Computed values

formula  space group  system  functional  computed electronic band gap [eV]  measured
LaSn₂BiO₆  R3̄, no. 148  on the lattice of LaSn2TaO6  r2SCAN  1.73  -
Mg₂Sc₃MnS₈  R3̄m, no. 166  at 3 GPa  HSE06  0.00  -
CoRhCl₆  R3̄, no. 148  at 6 GPa  HSE06  0.00  -
monoclinic copper germanium sulfide  Cc, no. 9  -1% biaxial strain in the (100) plane  HSE06  1.52  unstrained Cu2GeS3 (Cc): band gap = 1.65 eV (powder, 295 K, quantum-efficiency edge)
langasite-type Sr₃Fe₃Si₂NbO₁₄  -  spins up-up-down  DD-RSH-CAM  6.17  -
MgCd₄Zn₃Se₈  P3m1, no. 156  -  CAM-B3LYP  4.28  -
BaBe₂CdB₂O₆F₂  P3̄, no. 147  -  HSE06  6.21  -
RuCu₃Al₈  C222, no. 21  +1.2% biaxial strain in the (010) plane  LDA  0.00  -